DFT (LDA) run on ordered Hf0.5Ti0.5S2 [No. 164], biaxial ε∥ = -2%, (0001) plane finished: computed energy gap = 0.00 eV
DFT (r2SCAN) run on Cr3MoN2 [No. 44], using the Ti3MoN2 cell parameters (remark: doubtful) finished: computed energy gap = 0.00 eV
r2SCAN0 run on ordered In0.5Ga0.25Al0.25P [No. 25] finished: computed energy gap = 2.95 eV [measured: In0.5Ga0.25Al0.25P (alloy, F-43m): band gap = 2.25 eV (disordered alloy, at direct-indirect crossover composition)]
PW91 run on In2NSe [No. 166], using the In2NTe cell parameters finished: computed energy gap = 0.00 eV
DFT (LDA) run on ordered GeZr0.5Hf0.5O3 [No. 25] finished: computed energy gap = 1.41 eV
hybrid DFT (HSE06) run on rutile TiO2 [P42/mnm], -0.75% biaxial strain in the (100) plane finished: computed energy gap = 3.37 eV [measured: unstrained TiO2 (rutile, P42/mnm): band gap = 3.0 eV]
HSE06@PBE run on Al3PAs2 [No. 119], +2.25% strain along [100], no Poisson relaxation finished: computed energy gap = 2.00 eV
HSE06@PBE run on ordered W0.5Mo0.5SSe [No. 187] finished: computed energy gap = 1.10 eV [measured: W0.5Mo0.5SSe (alloy, P63/mmc): optical gap = 1.74 eV (nanostructure, UV-Vis absorbance)]
DFT-PBEsol run on Pa3Sb4 [No. 220], +1% strain along [110], no Poisson relaxation finished: computed energy gap = 0.00 eV
hybrid DFT (HSE06) run on RbO3Cl [No. 160] finished: computed energy gap = 6.99 eV
hybrid DFT (HSE06) run on molybdenum(IV) selenide (MoSe2), isolated sheet, using the MoS2 cell parameters finished: computed energy gap = 1.94 eV
DFT-PBEsol run on In3Ga5N4As4 [P3m1], +1.5% uniaxial strain along [1-100] finished: computed energy gap = 0.00 eV
PBE+SOC run on TaNi3Cu3Ga [Pmmm] finished: computed energy gap = 0.00 eV
HSEsol run on In5P2As3 [Imm2] finished: computed energy gap = 0.62 eV [measured: In5P2As3 (alloy, F-43m): band gap = 0.79 eV (film, 77 K, photoluminescence)]
r2SCANh run on MgMnTe2 [No. 115], uniaxially strained by -1.2% along [001] finished: computed energy gap = 3.29 eV
DFT-PBE run on ordered ZnS0.5Se0.5 [No. 160], uniaxially strained by -0.8% along [0001] finished: computed energy gap = 1.58 eV
PBE+D3 run on Al4Sb3Bi [Cm] finished: computed energy gap = 0.77 eV
rSCAN run on GaBSb2 [No. 187] finished: computed energy gap = 0.00 eV
DFT-PBEsol run on HfWO5 [No. 25], biaxial ε∥ = +1%, (001) plane finished: computed energy gap = 0.23 eV
DFT-PBEsol run on InGa6P2Sb5 [No. 160] finished: computed energy gap = 0.00 eV
HSE06@PBE run on alpha-gallia, uniaxially strained by -1% along [0001] finished: computed energy gap = 4.46 eV [measured: unstrained Ga2O3 (α, corundum, R-3c): band gap = 5.1 eV]
HSE06@PBE run on Cd5HgS3Se3 [Cm] finished: computed energy gap = 1.37 eV
DFT-PBE run on NbN [Fm-3m], on the lattice of HfN finished: computed energy gap = 0.00 eV [measured: unstrained NbN (Fm-3m): band gap = 0 eV (a metal, no gap)]
HSEsol run on InScS3, isolated sheet finished: computed energy gap = 2.93 eV